{"formula": "orthorhombic As2TeS2", "sg": "Cmc21", "xc": "HSE06", "computed E_g [eV]": 1.66}
{"formula": "tetragonal ordered Sr0.2Ca0.8O", "sg": "I4/m", "xc": "HSE06", "computed E_g [eV]": 5.17}
{"formula": "Rb2PdCr2Te4", "sg": "P42/nnm", "xc": "HSE06", "computed E_g [eV]": 0.00}
{"formula": "trigonal zinc beryllium selenide ZnBe2Se3", "sg": "P31", "xc": "r²SCAN+rVV10", "computed E_g [eV]": 3.02}
{"formula": "monoclinic TaOI2Cl", "sg": "C2/m", "xc": "HSE06", "computed E_g [eV]": 2.22}
{"formula": "monoclinic Na2MnP5O15", "sg": "P21/m", "xc": "r²SCAN+U", "computed E_g [eV]": 2.06}
{"formula": "trigonal Zn9Be2Mn2As2Te10", "sg": "P3m1", "xc": "r²SCAN+rVV10", "computed E_g [eV]": 0.00}
{"formula": "tetragonal niobium selenide Nb5Se4", "sg": "I4/m", "measured": "band gap = 0 eV (a metal, no gap)", "xc": "r²SCAN", "computed E_g [eV]": 0.00}
{"formula": "Sr3GeBr2", "sg": "Immm", "xc": "r²SCAN+rVV10", "computed E_g [eV]": 0.17}
{"formula": "tetragonal intermetallic Cu6ZnSn", "sg": "I41/amd", "xc": "r²SCAN", "computed E_g [eV]": 0.00}
{"formula": "trigonal RbSbO3", "sg": "P-31c", "xc": "HSE06", "computed E_g [eV]": 4.48}
{"formula": "monoclinic Ho2Mn2Fe2Si2BC", "sg": "C2/m", "xc": "r²SCAN", "remark": "4f levels left out", "computed E_g [eV]": 0.00}
{"formula": "orthorhombic BaMnSbSe4", "sg": "Pccm", "xc": "r²SCAN", "computed E_g [eV]": 1.15}
{"formula": "tetragonal Sr8Se5S2", "sg": "I4/mmm", "case": "start: r²SCAN", "xc": "GW (G0W0@r²SCAN)", "computed E_g [eV]": 1.33}
{"formula": "Fr3ScF6", "sg": "Fm-3m", "xc": "HSE06", "computed E_g [eV]": 7.49}
{"formula": "monoclinic magnesium iron scandium nitride MgFe2ScN3", "sg": "Cm", "xc": "r²SCAN", "computed E_g [eV]": 0.51}
{"formula": "Na4Mn2Sc3RhS10", "sg": "P3m1", "xc": "HSE06", "computed E_g [eV]": 2.37}
{"formula": "monoclinic B2O3", "sg": "P21/m", "measured": "B2O3 (amorphous): optical gap = 7.2 eV (UV absorption edge)", "xc": "HSE06", "computed E_g [eV]": 9.45}
{"formula": "pre-perovskite PbTiO3", "xc": "HSE06", "computed E_g [eV]": 3.45}
{"formula": "orthorhombic molybdenum nitride MoN", "sg": "Cmc21", "measured": "MoN (hexagonal, ordered, P63mc): band gap = 0 eV (a metal, no gap)", "xc": "r²SCAN", "computed E_g [eV]": 0.00}
{"formula": "Rb4CaCr3Cl12", "sg": "R-3", "xc": "r²SCAN+rVV10", "computed E_g [eV]": 0.73}
{"formula": "monoclinic lanthanum aluminum telluride LaAl3Te6", "sg": "Cc", "xc": "r²SCAN+rVV10", "computed E_g [eV]": 2.12}
{"formula": "orthorhombic sodium sulfide Na2S5", "sg": "Pnma", "xc": "HSE06", "computed E_g [eV]": 2.37}
{"formula": "trigonal lithium manganese fluoride LiMn2F9", "sg": "P321", "xc": "r²SCAN", "computed E_g [eV]": 3.12}
{"formula": "monoclinic PS3", "sg": "C2", "xc": "r²SCAN+rVV10", "computed E_g [eV]": 2.32}
{"formula": "monoclinic bismuth oxide Bi2O3", "sg": "C2/c", "measured": "Bi2O3 (cubic): band gap = 2.9 eV (300 K, approximate)", "xc": "DD-r²SCANH with spin-orbit coupling", "computed E_g [eV]": 3.29}
{"formula": "Al2B3O7(OH)", "sg": "Fmm2", "xc": "HSE06", "computed E_g [eV]": 7.96}
{"formula": "monoclinic strontium zinc sulfide SrZnS2", "sg": "C2/c", "xc": "r²SCAN", "computed E_g [eV]": 3.29}
{"formula": "tetragonal sodium lithium strontium sulfide NaLi3Sr2S4", "sg": "P4/nmm", "xc": "HSE06", "computed E_g [eV]": 3.54}
{"formula": "LiGaAl2As2Se2", "sg": "Pmc21", "xc": "HSE06", "computed E_g [eV]": 2.09}
{"formula": "cubic cerium hafnium oxide Ce3HfO8", "sg": "Pm-3m", "xc": "HSE06", "computed E_g [eV]": 3.53}
{"formula": "orthorhombic gadolinium scandium uranium oxide GdScUO6", "sg": "Pmmn", "xc": "r²SCAN", "computed E_g [eV]": 1.70}